Simulation summary

ordered In0.25Ga0.75P0.25Sb0.75 [R3m, #160]
functional: GGA-PBEsol
density of states N(E) averaged over approximately E_F ± 0.4 eV: 0.055 states/eV per atom

NbS2Se2W [P3m1, #156], neutral Nb-on-W antisite defect (Nb_W), simulation box of 24 atoms
functional: GFN1-xTB (tight binding)
density of states N(E) averaged over approximately E_F ± 0.4 eV: 0.726 states/eV per atom

CaCu5-type LaNi5, substitutional Mn impurity at the Ni site (Mn_Ni) (8-fold site), 1/30 substitution
functional: GGA-PBEsol
density of states N(E) averaged over approximately E_F ± 0.4 eV: 1.062 states/eV per atom
spin polarization ratio near the Fermi energy: -18.88 %
net magnetic moment of the simulation cell (spin only): 9.054 μ_B
maximum local spin moment: 2.856 μ_B

ordered HgS0.5Te0.5 [R3m, #160], substitutional As impurity at the Te site (As_Te), 1/7 substitution
functional: LDA
density of states N(E) averaged over approximately E_F ± 0.4 eV: 0.191 states/eV per atom

ordered K0.25Na0.75In0.5Al0.5 [P-4m2, #115], substitutional Pb impurity at the In site (Pb_In) (site 2 of 2), 1/8 substitution
functional: PBE+D3
density of states N(E) averaged over approximately E_F ± 0.4 eV: 0.243 states/eV per atom

IMoP [P6_3mc, #186]
functional: PBE+D3(BJ)
density of states N(E) averaged over approximately E_F ± 0.4 eV: 0.279 states/eV per atom
arithmetic mean of the Voigt and Reuss shear moduli: 58.44 GPa
E_Hill: 138.2 GPa
c11: 174.8 GPa
c12: 37.32 GPa
c13: 20.16 GPa

fcc Pd, Cu substitutional (Cu_Pd), dopant: Cu, 12.5%
functional: WC
density of states N(E) averaged over approximately E_F ± 0.4 eV: 1.321 states/eV per atom

CdPd5Se [P4/mmm, #123], substitutional Al impurity at the Cd site (Al_Cd), 1/4 substitution
functional: r²SCAN
density of states N(E) averaged over approximately E_F ± 0.4 eV: 0.338 states/eV per atom

Mo2S8TaW [Pmm2, #25], neutral Ta-on-Mo antisite defect (Ta_Mo) (site 1 of 2), simulation box of 24 atoms
functional: optB86b-vdW
density of states N(E) averaged over approximately E_F ± 0.4 eV: 0.308 states/eV per atom

PtSSe [C2/m, #12]
functional: GGA-PBE
density of states N(E) averaged over approximately E_F ± 0.4 eV: 0.184 states/eV per atom

Zr2Rh [I4/mcm], Au substituting for Rh, 1 in 8
functional: LDA
density of states N(E) averaged over approximately E_F ± 0.4 eV: 1.255 states/eV per atom

L10 FePd, (001) biaxial strain, ε_∥ = +1.2%
functional: GGA-PBE
density of states N(E) averaged over approximately E_F ± 0.4 eV: 0.829 states/eV per atom
spin polarization ratio near the Fermi energy: -64.84 %
maximum local spin moment: 3.002 μ_B
lab value: unstrained FePd (P4/mmm): ordered moment 3.01 μB (for Fe, extrapolated from room temperature to 0 K, by neutron diffraction)

InGaTe2 [R-3m]
functional: PBE+D3(BJ)
density of states N(E) averaged over approximately E_F ± 0.4 eV: 0.420 states/eV per atom

Lu8Te [P-62m, #189]
functional: r²SCAN
density of states N(E) averaged over approximately E_F ± 0.4 eV: 0.891 states/eV per atom

In2Na [P6/mmm, #191], neutral B interstitial (B_i), simulation box of 36 atoms
functional: GGA-PBE
density of states N(E) averaged over approximately E_F ± 0.4 eV: 0.405 states/eV per atom

SnPbSi4Ge6 [Pm]
functional: GGA-PBE
density of states N(E) averaged over approximately E_F ± 0.4 eV: 0.062 states/eV per atom
energy of mixing ΔE_mix (reference states: SnSi2Ge3 and PbSi2Ge3, both in space group Pmn21): 1.171 meV per atom